First-principles data

According to HSE06@PBE, a sheet of SnSSe in Pm (1-layer) has an electron affinity of 5.02 eV.

According to PBEsol, IrPtGeSi in Pmc21 (remark: without LO-TO splitting) has a highest optical phonon frequency at Γ of 400 cm^-1.

At the r2SCAN level, the (001) surface of rock-salt lead monoselenide in Fm-3m (thickness t = 12.4 Å) shows a valence band maximum below the vacuum level of 4.61 eV.

According to optB86b-vdW, the neutral Tl vacancy (V_Tl) in thallium indium sulfide-II (28-atom host supercell, chemical potentials taken from the elemental phases) (remark: doubtful: it includes the strain energy of another functional's geometry) has a formation enthalpy of 1.11 eV.

At the LDA level, the (001) surface of PtNiSiGe in P2_1 (thickness t = 14.1 Å) shows an average DOS within approximately ±0.2 eV of the Fermi level of 0.351 states/eV per atom.

At the PET-OMAD-S (machine-learned potential) level, the (11-20) surface of In3GaN4 in R3m (thickness t = 5.2 Å) shows a surface energy σ of 1.46 J/m^2.

According to r2SCAN, an Al-on-Ti substitution (Al_Ti) (site 1 of 2) in HfZrTi2O8 in Cm (site fraction 1/6) has a unit-cell parameter a of 10.80 Å, a unit-cell edge length b of 3.888 Å, a length of lattice vector c of 7.745 Å, an average distance from the impurity site to the 6 nearest atoms of 1.916 Å and a ΔV_atom/V_atom of -0.897 %.

At the PBEsol level, the (100) surface of Zr2SiGe in Pmn2_1 (thickness t = 5.7 Å) shows a WF of 3.79 eV.

At the PBEsol level, a Ge-on-Al substitution (Ge_Al) (site 1 of 2) in Li9Al4 in P-1 (site fraction 1/8) shows an average DOS within approximately ±0.4 eV of the Fermi level of 0.243 states/eV per atom.

At the PBEsol level, SrInAl2As in P3m1 shows a unit-cell parameter a of 4.386 Å and a length of lattice vector c of 7.558 Å.

At the PBE level, the (001) surface of FePtSi2 in P2_1 (thickness t = 14.1 Å) (remark: doubtful) shows a nearest-neighbor distance averaged over all atoms of 2.361 Å, a vertical distance between the film's topmost and bottommost nuclei of 13.07 Å and a shortest nearest-neighbor distance of 2.284 Å.

According to LAK, GeBi2Se2Te2 in R3m (remark: doubtful: it includes the strain energy of another functional's geometry) has a formation energy from the elements of -0.09 eV per atom.

At the PBE level, the (100) surface of CoPdGeSi in P2_1 (thickness t = 14.1 Å) (remark: doubtful: it includes the strain energy of another functional's geometry) shows a surface energy σ of 0.85 J/m^2.

At the PBE level, the neutral Te vacancy (V_Te) (site 4 of 6) in a sheet of ScBiSb2Te6 (supercell of 20 atoms) shows a calculated largest eigenvalue gap in the neighborhood of the Fermi level of 0.275 eV and a calculated occupied-unoccupied gap of 0.184 eV.

Experiment gives La (Fm-3m) a volume of 37.30 Å³/atom (diffraction). According to PET-OMat-S (machine-learned potential), hcp lanthanum metal has an atomic volume of 37.7 Å^3/atom.

According to PBE, TiNb2Mo2N5 in P3m1 has an average DOS within approximately ±0.4 eV of the Fermi level of 0.395 states/eV per atom.

According to HSE06@PBE, the (110) surface of fluorite SrF2 in Fm-3m (10.0 Å film) has a calculated minimum direct band gap of 7.479 eV.

According to PBEsol+U, the neutral vanadium vacancy (Vac_V) in indium orthovanadate-V (supercell of 24 atoms) has a net spin magnetisation per cell of 5 μB and a max. atomic spin moment m_s of 0.757 μB.

At the PBEsol level, the (100) surface of RbMnSb in P4/nmm (thickness t = 6.9 Å) (remark: not the ground state) shows a surface energy σ of 0.30 J/m^2.

At the PBE level, the (100) surface of TiVO4 in I-4m2 (thickness t = 3.8 Å) shows a nearest-neighbor distance averaged over all atoms of 1.820 Å, a vertical distance between the film's topmost and bottommost nuclei of 2.249 Å and a shortest nearest-neighbor distance of 1.725 Å.

According to r2SCAN, the neutral Pd vacancy (V_Pd) (site 1 of 2) in Pt3PdSi2 in Amm2 (36-atom host supercell, chemical potentials taken from the elemental phases) (remark: doubtful: it includes the strain energy of another functional's geometry) has a formation enthalpy of 0.89 eV.

At the r2SCAN level, the (110) surface of YCu in Pm-3m (thickness t = 9.7 Å) shows an average DOS within approximately ±0.2 eV of the Fermi level of 0.829 states/eV per atom.

At the MACE-MPA-0 (machine-learned potential) level, HfZrAl6 in Cmcm shows a shear sound speed (polycrystalline) of 3.946 km s⁻¹ and an elastic Debye temperature θ_D of 505.2 K.

According to SevenNet-l3i5 (machine-learned potential), Sb substituting for C in Si4GeC3 in P-43m (1 in 12) has a substitutional energy of 1.56 eV.